Simulation summary

Formula & Space group & System & Theory & Result & measured \\
\hline
Tl2CdGeS4 & I-42m & - & DFT-r2SCAN & lattice constant a 7.830 Å; lattice constant c 6.577 Å; density 5.947 g/cm³; mean distance to the nearest neighbour 2.537 Å & - \\
tetragonal Nb$_{5}$Ge$_{3}$ & - & - & DFT-r2SCAN & lattice constant a 6.686 Å; lattice constant c 12.03 Å; density 8.431 g/cm³; mean distance to the nearest neighbour 2.630 Å; shortest distance from Ge to its first shell of neighbours 2.540 Å; longest distance from Ge to its first shell of neighbours 3.007 Å & a = 10.165, c = 5.135 Å (tetragonal, X-ray diffraction), density 8.55 g/cm³ (W5Si3 type, X-ray density) \\
PbSi3C2Ge2 & Cm & at 1.5 GPa & DFT-r2SCAN & lattice constant a 10.91 Å; lattice constant b 3.083 Å; lattice constant c 8.631 Å; density 5.348 g/cm³; mean distance to the nearest neighbour 2.094 Å & - \\
Ru-Cu-Al compound RuCuAl & Imma & [001] axis strained uniaxially by +1% & DFT-r2SCAN & lattice constant a 4.629 Å; lattice constant b 5.006 Å; lattice constant c 6.714 Å; density 8.178 g/cm³; mean distance to the nearest neighbour 2.488 Å; shortest distance from Ru to its first shell of neighbours 2.758 Å & - \\
AlBN2 & P-4m2 & -1.5% biaxial strain in the (110) plane & DFT-PBEsol & lattice constant a 2.790 Å; lattice constant c 8.100 Å; density 3.467 g/cm³; mean distance to the nearest neighbour 1.702 Å; shortest distance from N to its first shell of neighbours 1.628 Å; longest distance from N to its first shell of neighbours 1.830 Å & - \\
MnNF & Pmn2$_{1}$ & pressure: 2 GPa & DFT-r2SCAN & lattice constant a 2.860 Å; lattice constant b 4.761 Å; lattice constant c 4.337 Å; density 4.944 g/cm³; mean distance to the nearest neighbour 1.889 Å; shortest distance from N to its first shell of neighbours 1.820 Å & - \\
InBrF & C2/m & - & rev-vdW-DF2 & lattice constant a 10.29 Å; lattice constant b 3.872 Å; lattice constant c 7.730 Å; density 4.614 g/cm³; mean distance to the nearest neighbour 2.333 Å; β of the conventional cell 92.96 ° & - \\
Ir3RuO8 & R-3 & - & DFT-r2SCAN & lattice constant a 6.911 Å; lattice constant c 8.466 Å; density 11.46 g/cm³; mean distance to the nearest neighbour 1.992 Å & - \\
Ni2CoGaO6 & R3 & +3% biaxial strain in the (0001) plane & DFT-r2SCAN & lattice constant a 5.012 Å; lattice constant c 12.88 Å; density 6.080 g/cm³; mean distance to the nearest neighbour 1.923 Å; shortest distance from Ni to its first shell of neighbours 1.904 Å; longest distance from Ni to its first shell of neighbours 2.083 Å & - \\
LaFCl$_{2}$ & R3m & - & HSE06+D3 & lattice constant a 4.160 Å; lattice constant c 19.61 Å; density 3.878 g/cm³; mean distance to the nearest neighbour 2.692 Å; shortest distance from La to its first shell of neighbours 2.402 Å; longest distance from La to its first shell of neighbours 2.402 Å & - \\
Nb-Cu compound Nb$_{4}$Cu$_{3}$ & P6/mmm & - & DFT-r2SCAN & lattice constant a 4.943 Å; lattice constant c 5.026 Å; density 8.778 g/cm³; mean distance to the nearest neighbour 2.564 Å & - \\
Zr$_{3}$SSe$_{3}$Te$_{2}$ & P3m1 & - & r2SCAN+D3(BJ) & lattice constant a 3.821 Å; lattice constant c 19.05 Å; density 5.499 g/cm³; mean distance to the nearest neighbour 2.707 Å; shortest distance from S to its first shell of neighbours 2.584 Å; longest distance from S to its first shell of neighbours 2.584 Å & - \\
C13H6F3I2N & P212121 & at 6 GPa & HSE06+D3 & lattice constant a 3.681 Å; lattice constant b 13.27 Å; lattice constant c 22.10 Å; density 2.998 g/cm³; mean distance to the nearest neighbour 1.278 Å; shortest distance from I to its first shell of neighbours 2.044 Å & C13H6F3I2N (P212121): a = 4.229, b = 14.112, c = 23.312 Å (120 K, diffraction, on the paper's own axes) \\
SrScAg2Ga2 & P-3m1 & +2.25% uniaxial strain along [0001] & DFT-r2SCAN & lattice constant a 4.532 Å; lattice constant c 7.604 Å; density 5.987 g/cm³; mean distance to the nearest neighbour 2.829 Å; shortest distance from Sr to its first shell of neighbours 3.528 Å; longest distance from Sr to its first shell of neighbours 3.802 Å & - \\
Zn$_{2}$Cd$_{4}$S$_{3}$Te$_{3}$ & Cm & (001) plane strained biaxially by +1% & DFT-HSE06 & lattice constant a 23.01 Å; lattice constant b 4.297 Å; lattice constant c 6.872 Å; density 5.179 g/cm³; mean distance to the nearest neighbour 2.551 Å; shortest distance from S to its first shell of neighbours 2.431 Å & - \\
strontium iron selenide (SrFe$_{2}$Se$_{4}$) & I4/m & (001) plane strained biaxially by +1.6% & DFT-PBEsol & lattice constant a 7.683 Å; lattice constant c 5.156 Å; density 5.622 g/cm³; mean distance to the nearest neighbour 2.389 Å; shortest distance from Se to its first shell of neighbours 2.241 Å; longest distance from Se to its first shell of neighbours 2.241 Å & - \\